Calculated properties

Co8Pt (space group Cmcm) by r2SCAN+rVV10 -> formation enthalpy -0.02 eV per atom
HfTaSe4 (space group C2/m) by r2SCAN+rVV10 -> formation enthalpy -1.20 eV per atom
Ba2InSbTe5 (space group Pnma) by r²SCAN -> formation enthalpy -1.11 eV per atom
La12Mn3Al4Se28 (space group P1) by r²SCAN -> formation enthalpy -1.86 eV per atom
CuZnSb (space group F-43m) by r²SCAN -> formation enthalpy -0.03 eV per atom
BaBeSiO4 (space group P63), no spin by r²SCAN -> formation enthalpy -3.19 eV per atom
Y17Bi6ScO36 (space group P1) by r2SCANh -> formation enthalpy -3.14 eV per atom
barium monosilicide (space group Cmcm) by r²SCAN -> formation enthalpy -0.53 eV per atom; vs measured: formation enthalpy -100 kJ/mol (give or take 0.03, by Knudsen effusion)
K16Si7CSe8S16 (space group Cm) by r2SCAN+rVV10 -> formation enthalpy -1.15 eV per atom
RuGa31Sb24As8 (space group Cm) by r2SCAN+rVV10 -> formation enthalpy -0.22 eV per atom
Nd3CuSnS7 (space group P63) by HSE -> formation enthalpy -1.64 eV per atom
Cs2Pd2Au (space group R-3m) by r²SCAN -> formation enthalpy -0.18 eV per atom